Relaxed structures from a DFT study of Pt on Ti's site in SrTiO3 (Pm-3m)

They can include metastable forms and reference structures, such as a clean host or a free molecule. Learned potentials proposed many of the starting structures, and made any amorphous part.

A periodic cell (36 O, 1 Pt, 12 Sr and 11 Ti atoms, charge +4, net moment 2 μB), relaxed in DD-RSH-CAM with forces of up to 0.12 eV/Å left:
60
Lattice="3.9067 7.8133 3.9067 3.9067 3.9067 -7.8133 -3.9067 7.8133 -3.9067" pbc="T T T"
Ti 1.986 9.644 -9.718
O 1.87 9.964 -7.888
O 1.948 13.706 -7.867
Sr 0.015 7.831 -7.825
Sr -0.139 11.684 -7.806
O 1.942 3.929 -5.851
Ti 2.004 5.742 -5.885
O 3.885 5.867 -5.901
O -1.911 7.846 -5.867
O 2.062 7.955 -5.926
O 3.264 8.76 -5.918
Ti -2.014 9.727 -5.937
O -0.034 9.854 -5.869
O 2.16 11.745 -5.852
O 5.677 11.67 -5.856
O 0.061 13.593 -5.865
Ti 5.805 13.588 -5.865
O 3.888 13.783 -5.932
O 3.863 17.567 -5.937
O 0.064 5.982 -5.838
Ti 1.77 9.973 -5.813
O 1.904 15.639 -5.85
Ti 1.962 13.702 -5.678
O 1.976 5.902 -3.904
O -1.931 5.967 -3.881
Sr -3.892 7.82 -3.924
Sr 0.075 7.847 -3.88
O -1.945 9.825 -3.901
O 5.732 9.776 -3.946
O 1.922 9.866 -3.92
Sr -0.042 11.718 -3.858
O 1.999 13.694 -3.886
O 5.814 13.654 -3.913
Sr 3.899 7.788 -3.772
Sr 3.92 11.734 -3.81
O 1.895 3.928 -1.99
Ti 1.929 5.837 -1.998
O -0.003 5.913 -1.952
O -1.984 7.901 -1.983
Ti 5.896 9.71 -2.017
Pt -1.944 9.802 -1.958
O 0.02 9.757 -1.959
O 3.878 9.799 -1.952
O -1.92 3.932 -1.927
O 2 7.827 -1.948
Ti 2.009 9.783 -1.939
O -1.86 11.749 -1.925
O 1.988 11.799 -1.887
O 0.023 13.776 -1.94
Ti 2.083 13.715 -1.85
Sr 0.079 3.795 -0.142
Sr 0.092 7.818 -0.066
Sr 3.901 7.851 -0.033
O 1.955 9.766 0.015
O 5.85 9.772 0
Sr 0.095 11.722 0.008
Sr 3.921 11.671 0.002
O 1.892 5.853 0.063
Ti 2.175 5.855 1.944
O 3.878 9.69 1.954

A periodic cell (36 O, 1 Pt, 12 Sr and 11 Ti atoms, charge +2), relaxed in DD-RSH-CAM with forces of up to 0.21 eV/Å left:
60
Lattice="3.9067 7.8133 3.9067 3.9067 3.9067 -7.8133 -3.9067 7.8133 -3.9067" pbc="T T T"
O 0.006 9.761 -9.767
Pt 1.953 13.676 -9.765
Ti 1.975 9.724 -9.743
O 1.977 5.857 -7.809
Sr -0.005 7.815 -7.809
O -1.951 9.771 -7.8
O 1.956 9.757 -7.815
Sr -0.004 11.711 -7.782
Sr 3.908 11.702 -7.789
O 1.956 13.678 -7.842
Sr 3.911 15.622 -7.794
O 1.98 3.911 -5.854
Ti 1.828 5.856 -5.856
O 3.992 5.864 -5.863
O 1.973 7.799 -5.86
O 5.853 7.814 -5.86
Ti -1.95 9.763 -5.95
O -0.005 9.753 -5.86
Ti 1.942 9.759 -5.853
O 3.908 9.783 -5.852
Ti 5.831 9.806 -5.88
O 1.943 11.718 -5.858
O 3.909 13.671 -5.852
O 1.959 15.64 -5.857
Ti 1.95 13.672 -5.771
Sr 0.009 3.907 -3.894
O 1.979 5.862 -3.924
Sr 0.003 7.802 -3.916
Sr 3.9 7.81 -3.889
O -1.954 9.755 -3.879
O 1.926 9.76 -3.893
O 5.862 9.776 -3.901
Sr -0.003 11.727 -3.935
Sr 3.895 11.72 -3.922
O 1.946 13.67 -3.923
O -1.952 3.921 -1.954
O 1.959 3.906 -1.951
O 0.001 5.854 -1.974
Ti 1.955 5.86 -1.954
O 3.913 5.877 -1.966
O -1.949 7.816 -1.95
O 1.932 7.83 -1.953
O -0.086 9.774 -1.951
Ti 2.077 9.768 -1.958
O 3.9 9.775 -1.958
Ti 5.931 9.767 -2.008
O 1.932 11.715 -1.962
O -0.006 13.675 -1.951
O 3.914 13.662 -1.955
O 1.948 15.612 -1.961
Ti 1.879 13.67 -1.899
Sr -0.004 3.919 -0.017
O 1.953 5.867 -0.003
Sr 3.908 7.808 -0.001
O 1.93 9.772 -0.004
O 1.946 13.666 -0.007
O 3.903 9.765 1.948
O 1.956 7.799 1.951
Ti 1.954 9.765 1.952
Sr 3.9 7.817 3.882

A periodic cell (36 O, 1 Pt, 12 Sr and 11 Ti atoms, charge +1, net moment 1 μB), relaxed in DD-RSH-CAM with forces of up to 0.14 eV/Å left:
60
Lattice="3.9067 7.8133 3.9067 3.9067 3.9067 -7.8133 -3.9067 7.8133 -3.9067" pbc="T T T"
O 1.959 5.859 -7.812
Sr 0.001 7.815 -7.812
O 1.953 9.752 -7.812
Sr 0.002 11.727 -7.81
Sr 3.907 11.719 -7.812
O 1.949 13.683 -7.832
Sr 3.908 15.614 -7.811
O 3.929 5.84 -5.864
O 0.015 5.868 -5.857
Ti 1.878 5.862 -5.856
O 1.962 7.81 -5.855
O 5.845 7.839 -5.865
Ti -1.95 9.768 -5.932
O -0.006 9.759 -5.856
Ti 1.951 9.766 -5.86
O 3.904 9.788 -5.854
Ti 5.844 9.789 -5.874
O 1.941 11.722 -5.861
O 3.905 13.667 -5.868
O 1.954 15.633 -5.853
O 5.852 15.632 -5.862
O 3.9 17.577 -5.858
Ti 1.948 13.671 -5.789
O 1.951 1.955 -3.892
Sr 0.002 3.907 -3.904
O 1.966 5.86 -3.914
Sr 0.001 7.821 -3.904
Sr 3.903 7.805 -3.909
O -1.95 9.757 -3.889
O 1.94 9.766 -3.9
O 5.863 9.775 -3.9
Sr -0.003 11.712 -3.911
Sr 3.903 11.718 -3.91
O 1.955 13.671 -3.922
O 1.965 3.904 -1.953
O 0.002 5.838 -1.96
Ti 1.953 5.859 -1.954
O 3.911 5.867 -1.958
O 1.943 7.816 -1.958
Pt -1.954 9.763 -1.953
Ti 2.027 9.764 -1.958
O 3.891 9.758 -1.956
Ti 5.899 9.767 -1.992
O 1.966 11.726 -1.96
O 0.005 13.675 -1.955
O 1.952 15.62 -1.961
O 0.001 1.958 -1.946
Ti -1.94 5.835 -1.94
O -1.94 7.784 -1.95
O -0.024 9.788 -1.95
O 5.846 11.714 -1.947
Ti 1.913 13.672 -1.915
Sr -0.002 0.012 -0.003
Sr -0.003 3.906 -0.004
O 1.952 5.873 -0.002
Sr 3.904 7.81 -0.002
O 1.947 9.766 -0.002
O 1.949 13.663 -0.007
O 1.96 7.806 1.954
Ti 1.952 9.766 1.953

A periodic cell (36 O, 1 Pt, 12 Sr and 11 Ti atoms), relaxed in DD-RSH-CAM:
60
Lattice="3.9067 7.8133 3.9067 3.9067 3.9067 -7.8133 -3.9067 7.8133 -3.9067" pbc="T T T"
O 1.949 7.818 -9.767
O 1.961 9.757 -7.815
Sr -0.001 11.722 -7.812
Sr 3.906 11.72 -7.813
O 1.941 13.679 -7.786
O 3.878 5.845 -5.859
O 0.009 5.868 -5.859
Ti 1.94 5.862 -5.859
O 1.954 7.814 -5.861
O 5.855 7.843 -5.859
Ti -1.953 9.768 -5.872
O 0.005 9.769 -5.875
Ti 1.952 9.766 -5.86
O 3.907 9.78 -5.863
O 1.949 11.718 -5.855
O 3.91 13.671 -5.861
O 3.9 17.575 -5.857
Ti 1.951 13.669 -5.848
O 1.948 15.63 -5.846
O 1.948 1.958 -3.897
O 1.945 5.866 -3.902
Sr 0 7.815 -3.909
Sr 3.904 7.809 -3.907
O -1.942 9.759 -3.935
O 1.961 9.759 -3.911
O 5.861 9.776 -3.901
Sr -0.002 11.716 -3.909
Sr 3.903 11.72 -3.904
O 1.957 13.668 -3.916
O 5.853 13.671 -3.911
Sr 3.903 15.625 -3.904
O -0.003 1.955 -1.953
O 1.957 3.907 -1.959
O -0.001 5.845 -1.951
Ti 1.953 5.859 -1.954
O -1.948 7.784 -1.954
O 1.952 7.812 -1.954
Pt -1.955 9.767 -1.954
O 0.027 9.78 -1.955
Ti 1.964 9.762 -1.955
O 3.896 9.757 -1.955
Ti 5.866 9.766 -1.961
O 1.97 11.724 -1.963
O 0.006 13.678 -1.957
O 1.957 15.622 -1.968
Ti -1.949 5.849 -1.948
O 3.902 5.858 -1.939
O 5.841 11.715 -1.945
Ti 1.945 13.672 -1.946
Sr 0.001 0.005 0.001
Sr 0 3.905 0
O 1.945 5.869 0.001
Sr 3.907 7.814 -0.004
O 1.959 9.768 0.003
Sr -0.002 11.714 -0.001
Sr 3.908 11.718 -0.004
O 1.951 13.663 -0.006
Ti 1.947 5.87 1.947
O 1.957 7.808 1.954
Ti 1.952 9.766 1.953

A periodic cell (36 O, 1 Pt, 12 Sr and 11 Ti atoms, charge -2), relaxed in DD-RSH-CAM with forces of up to 0.16 eV/Å left:
60
Lattice="3.9067 7.8133 3.9067 3.9067 3.9067 -7.8133 -3.9067 7.8133 -3.9067" pbc="T T T"
Pt 1.96 13.681 -9.758
Ti 1.966 9.698 -9.739
O 2.085 7.731 -9.617
O 2.197 16.023 -9.361
Sr 3.923 7.805 -7.793
O 1.952 9.89 -7.806
Sr 0.046 11.723 -7.815
Sr 3.935 15.587 -7.775
O 1.968 13.484 -7.734
O 1.837 7.834 -5.979
O 1.782 15.629 -6.01
O 3.902 9.718 -5.888
O 0.026 9.903 -5.857
Ti 1.948 13.681 -5.86
Ti 1.972 5.873 -5.842
O 3.845 6.024 -5.829
Ti -1.934 9.768 -5.844
Ti 1.954 9.776 -5.839
O -0.011 13.553 -5.845
O 3.901 13.803 -5.837
O 3.853 17.313 -5.831
O -1.766 7.831 -5.693
O 2.045 11.718 -5.695
O 2.093 3.93 -5.629
Sr 3.945 7.833 -3.953
O -1.954 9.972 -3.969
Sr 0.039 3.878 -3.915
O 1.924 6.032 -3.878
O 1.999 9.611 -3.919
Sr -0.032 11.728 -3.889
Sr 3.884 11.76 -3.882
O 5.874 13.541 -3.883
O 1.964 13.824 -3.919
Sr 3.885 15.607 -3.872
O 1.96 17.445 -3.879
Sr -0.022 7.803 -3.845
O 5.829 10.12 -3.812
O -2.177 7.432 -2.346
O 1.827 11.715 -2.169
O 1.879 3.927 -2.103
Ti 1.966 5.86 -1.96
O 0.076 9.618 -1.969
Ti 1.95 9.763 -1.958
Ti 5.888 9.787 -1.976
O 3.93 13.562 -1.972
O 0.07 13.958 -1.968
O 0.019 5.921 -1.91
O 3.898 9.894 -1.917
Ti 1.939 13.662 -1.916
O 2.084 7.811 -1.817
O 1.997 13.334 -0.078
Sr -0.015 0.052 -0.023
O 1.969 5.752 0.009
Sr -0.003 7.832 -0.007
Sr 3.945 7.843 -0.02
O 1.952 9.914 -0.007
O 1.834 7.909 1.819
Ti 1.955 5.943 1.941
O 3.926 9.652 1.945
Ti 1.96 9.773 1.96

A periodic cell (36 O, 1 Pt, 12 Sr and 11 Ti atoms, charge +4), relaxed in DD-RSH-CAM with forces of up to 0.12 eV/Å left:
60
Lattice="3.9067 7.8133 3.9067 3.9067 3.9067 -7.8133 -3.9067 7.8133 -3.9067" pbc="T T T"
O 1.946 7.842 -9.749
Ti 1.965 9.717 -9.713
Sr -0.049 11.731 -7.853
O 1.927 13.667 -7.903
O 1.941 5.891 -7.783
O 1.816 9.858 -7.837
Ti -2.028 9.75 -6.019
Ti 1.972 5.688 -5.872
O 3.916 5.786 -5.874
O 0.073 6.026 -5.855
O 2.46 8.132 -5.869
O 3.518 9.14 -5.876
Ti 1.744 9.96 -5.851
O 2.054 11.757 -5.882
Ti 5.802 13.64 -5.869
O 3.893 13.739 -5.877
O 1.929 15.626 -5.89
O 3.854 17.59 -5.937
O -1.977 7.834 -5.825
O -0.052 9.722 -5.838
O 5.692 11.654 -5.843
O 0.021 13.636 -5.843
Ti 1.941 13.706 -5.709
Sr 3.911 15.627 -3.95
O -1.933 5.885 -3.911
O 1.969 5.902 -3.931
Sr -3.86 7.802 -3.92
O 5.763 9.762 -3.944
O 1.855 9.878 -3.889
Sr 3.904 11.733 -3.869
Sr -0.02 11.755 -3.852
O 1.974 13.697 -3.906
Sr 0.005 7.804 -3.83
Sr 3.908 7.759 -3.822
O -1.949 9.805 -3.806
Ti 5.894 9.695 -2.057
O 1.938 3.884 -1.969
Ti 1.94 5.854 -1.968
O -1.933 7.836 -1.989
O 1.962 7.813 -1.955
Ti 2.032 9.79 -1.982
O 3.874 9.762 -1.976
O 5.8 11.724 -1.953
O 0 13.73 -1.952
O -0.007 5.852 -1.941
Pt -1.941 9.769 -1.947
O -0.017 9.777 -1.907
O -1.88 11.723 -1.938
O 2.007 11.781 -1.917
Ti 2.058 13.715 -1.859
Sr 0.029 3.86 -0.11
Sr 0.043 7.834 -0.065
O 1.902 5.854 0.035
Sr 3.863 7.835 -0.029
O 5.836 9.746 -0.019
O 1.955 9.766 0.028
Sr 0.084 11.698 0.006
Sr 3.872 11.705 0.025
Ti 2.137 5.854 1.937
O 3.885 9.723 1.975

A periodic cell (36 O, 1 Pt, 12 Sr and 11 Ti atoms, charge +4, net moment 2 μB), relaxed in DD-RSH-CAM:
60
Lattice="3.9067 7.8133 3.9067 3.9067 3.9067 -7.8133 -3.9067 7.8133 -3.9067" pbc="T T T"
O 1.979 7.848 -9.739
Ti 1.981 9.76 -9.704
Sr 0.059 7.825 -7.851
Sr -0.072 11.714 -7.869
O 1.967 13.666 -7.898
O 1.985 5.848 -7.786
O 1.803 9.857 -7.838
Ti -2.015 9.738 -6.049
O 1.914 15.604 -5.96
O 3.846 17.561 -5.971
O 1.949 3.91 -5.851
Ti 2.001 5.737 -5.889
O 0.077 5.966 -5.862
O 2.02 7.932 -5.862
O 3.228 8.728 -5.9
O 5.707 11.679 -5.868
O 2.118 11.753 -5.917
Ti 5.809 13.644 -5.868
O 3.893 5.873 -5.777
O -1.895 7.848 -5.825
O -0.071 9.865 -5.765
Ti 1.742 9.962 -5.82
O 0.023 13.602 -5.82
O 3.919 13.762 -5.849
Ti 1.964 13.715 -5.685
O 5.71 9.8 -3.962
O -1.911 5.866 -3.928
O 1.941 5.876 -3.876
Sr -3.861 7.794 -3.911
O 1.928 9.893 -3.914
O 1.985 13.712 -3.908
O 1.967 17.536 -3.938
Sr 0.047 7.79 -3.818
Sr 3.864 7.759 -3.784
O -1.974 9.832 -3.799
Sr 0.011 11.783 -3.834
Sr 3.935 11.767 -3.841
Ti 5.891 9.723 -2.083
O 1.89 3.904 -1.98
Ti 1.96 5.822 -1.988
O -1.994 7.838 -2.049
O 1.989 7.834 -1.958
Ti 2.025 9.803 -1.962
O 0.034 13.778 -1.955
O -0.024 5.9 -1.913
Pt -1.941 9.799 -1.943
O 0.017 9.763 -1.901
O 3.888 9.784 -1.946
O -1.846 11.775 -1.946
O 1.989 11.779 -1.938
Ti 2.084 13.725 -1.85
Sr 0.022 3.877 -0.18
Sr 0.098 7.843 -0.091
Sr 3.863 7.848 -0.052
O 1.98 9.786 0.034
Sr 0.133 11.717 0.014
Sr 3.888 11.725 0.002
O 1.877 5.866 0.06
Ti 2.178 5.873 1.928
O 3.926 9.703 1.984

A periodic cell (36 O, 12 Sr and 12 Ti atoms), relaxed in DD-RSH-CAM:
60
Lattice="3.9067 7.8133 3.9067 3.9067 3.9067 -7.8133 -3.9067 7.8133 -3.9067" pbc="T T T"
O 1.934 11.678 -9.731
Sr 0.003 7.823 -7.823
O 1.928 9.717 -7.794
Sr 0.003 11.734 -7.824
O 1.92 13.662 -7.795
O 3.876 5.814 -5.855
Ti 1.954 5.879 -5.872
O 5.818 7.771 -5.867
O -0.034 9.721 -5.853
Ti -1.945 9.784 -5.876
Ti 1.959 9.786 -5.88
O 1.909 11.68 -5.864
O 3.873 13.63 -5.853
Ti 1.962 13.692 -5.881
O 5.814 15.588 -5.865
O 1.941 7.778 -5.822
O 3.874 9.744 -5.846
O 5.84 11.677 -5.832
O 1.934 15.59 -5.824
O 3.869 17.564 -5.843
O 1.935 5.809 -3.893
Sr 0 7.824 -3.92
Sr 3.906 7.822 -3.917
O -1.975 9.712 -3.89
O 5.836 9.714 -3.898
O 1.918 9.756 -3.888
Sr -0.004 11.732 -3.917
Sr 3.908 11.737 -3.915
O 1.932 13.624 -3.891
O 5.83 13.666 -3.892
Ti -1.944 5.885 -1.973
Ti 1.96 5.88 -1.964
O 1.908 7.775 -1.96
O 3.872 9.721 -1.951
Ti -1.95 9.792 -1.974
Ti 1.959 9.787 -1.973
Ti 5.87 9.784 -1.965
O 5.817 11.682 -1.965
O -0.027 13.629 -1.952
Ti 1.953 13.691 -1.975
O 1.909 15.588 -1.96
O 1.934 3.868 -1.92
O -0.035 5.813 -1.946
O 3.871 5.843 -1.937
O -0.032 9.748 -1.933
O 1.94 11.685 -1.919
O 3.877 13.656 -1.935
Sr -0.003 0.015 -0.011
Sr -0.001 3.92 -0.007
O 1.919 5.848 0.009
Sr 0 7.834 -0.014
Sr 3.901 7.829 -0.014
O 1.931 9.717 0.021
O 5.826 9.755 0.016
Sr -0.001 11.733 -0.015
Sr 3.907 11.73 -0.018
O 1.923 13.664 0.02
Ti 1.958 5.888 1.943
Ti 1.96 9.794 1.938
O 3.873 9.748 1.972
